DFT results

PET-OMat-S (machine-learned potential) gives rhombohedral WSSe (#160) (remark: doubtful: it includes the strain energy of another functional's geometry) a heat of formation of -0.65 eV per atom.
revPBE+D3 gives a two-dimensional crystal of ordered GaTe0.5Se0.25S0.25 (remark: doubtful: it includes the strain energy of another functional's geometry) a heat of formation of -0.41 eV per atom.
DFT (r2SCAN) predicts that TiFe (Pm-3m) has a heat of formation of -0.24 eV per atom. In experiments on it, the formation enthalpy is -45 kJ/mol (298 K, solution calorimetry in liquid Al).
PBE+D3 gives orthorhombic ordered In0.5Al0.5N (#33) (remark: doubtful: it includes the strain energy of another functional's geometry) a heat of formation of -0.74 eV per atom.
rSCAN predicts that cubic antiperovskite Ba3NBi (remark: doubtful: it includes the strain energy of another functional's geometry) has a heat of formation of -0.90 eV per atom.
optB86b-vdW predicts that orthorhombic ordered W0.5Mo0.5Te2 (#31) (remark: doubtful: it includes the strain energy of another functional's geometry) has a heat of formation of -0.15 eV per atom.
DFT (PBE) gives rhombohedral ordered InP0.5Sb0.5 (#160) a heat of formation of -0.12 eV per atom.
PET-MAD-S 1.6+D3(BJ) (machine-learned potential) predicts that monoclinic ordered W0.5Mo0.5S2 (#12) has a heat of formation of -1.04 eV per atom.
DFT (PBE) predicts that triclinic ordered GaSb0.2P0.6As0.2 (#1) has a heat of formation of -0.33 eV per atom.
PET-OMAD-S (machine-learned potential) gives Cs2SnBrCl2I3 (Cm) a heat of formation of -1.28 eV per atom.
DFT (r2SCAN) predicts that orthorhombic hafnium germanate (HfGeO4) (#46) (remark: doubtful: it includes the strain energy of another functional's geometry) has a heat of formation of -2.59 eV per atom.
DFT (PBE) gives Sr2RuSnO6 (I4/m) (remark: not the ground state) a heat of formation of -1.96 eV per atom.
WC gives hexagonal ZrWC2 (#187) (remark: doubtful: it includes the strain energy of another functional's geometry) a heat of formation of -0.48 eV per atom.
DFT (LDA) gives rhombohedral ordered In0.5Ga0.5Se (#160) (remark: doubtful: it includes the strain energy of another functional's geometry) a heat of formation of -0.49 eV per atom.
PET-OMat-S (machine-learned potential) gives 1T-NiTe2 (P-3m1) a heat of formation of -0.24 eV per atom. In the lab, it shows a formation enthalpy of -21 kcal/mol (298 K).
DFT (PBE) gives orthorhombic ordered GaP0.2As0.4Sb0.4 (#44) a heat of formation of -0.26 eV per atom.
SevenNet-l3i5 (machine-learned potential) gives hexagonal LiC6 (#191) a heat of formation of -0.11 eV per atom.
DFT (r2SCAN) predicts that orthorhombic Hf3MoN4 (#31) has a heat of formation of -1.36 eV per atom.
SevenNet-0 (machine-learned potential) gives orthorhombic Pt2Pd2Al3Zn (#42) (remark: doubtful) a heat of formation of -0.86 eV per atom.
PET-OMat-S+D3(BJ) (machine-learned potential) predicts that monoclinic Te2As2S (#12) (remark: doubtful: it relaxed to a cell whose proportions differ from the given one's by over 8%) has a heat of formation of -0.04 eV per atom.
PBE+D3(BJ) predicts that monoclinic ordered Cd0.25Zn0.75S0.75Se0.25 (#8) (remark: doubtful: it includes the strain energy of another functional's geometry) has a heat of formation of -0.80 eV per atom.
DFT (PBEsol) gives Zn5SeTe4 (R3m) a heat of formation of -0.44 eV per atom.
PBE+D3(BJ) gives hexagonal lithium peroxide (#194) a heat of formation of -1.50 eV per atom. Measurements on it find a formation enthalpy of -636 kJ/mol for Li2O2 (298 K).
r²SCAN+D3(BJ) gives trigonal Cd2PCl (#156) (remark: doubtful: it includes the strain energy of another functional's geometry) a heat of formation of -0.46 eV per atom.
DFT (r2SCAN) predicts that CuPN2 (I-42d) (remark: doubtful) has a heat of formation of -0.33 eV per atom.
SCAN gives monoclinic ordered Sn0.5Ge0.5S0.5Se1.5 (#6) (remark: doubtful: it includes the strain energy of another functional's geometry) a heat of formation of -0.23 eV per atom.
SevenNet-0 (machine-learned potential) gives rhombohedral ordered Mg0.5Zn0.5Te (#160) a heat of formation of -0.69 eV per atom.
DFT (PBEsol) gives Ta3Nb3W2 (Pmmm) a heat of formation of -0.02 eV per atom.
DFT (PBEsol) predicts that NiCu2 (Immm) has a heat of formation of 0.02 eV per atom.
DFT (PBE) predicts that tetragonal Nb4N3 (remark: doubtful: it includes the strain energy of another functional's geometry) has a heat of formation of -0.99 eV per atom.
PET-MAD-S 1.6+D3(BJ) (machine-learned potential) predicts that cubic ordered Cs0.875K0.125F (#225) has a heat of formation of -2.92 eV per atom.
revTPSS predicts that TaNbO3 (Cm) (remark: doubtful: it includes the strain energy of another functional's geometry) has a heat of formation of -2.23 eV per atom.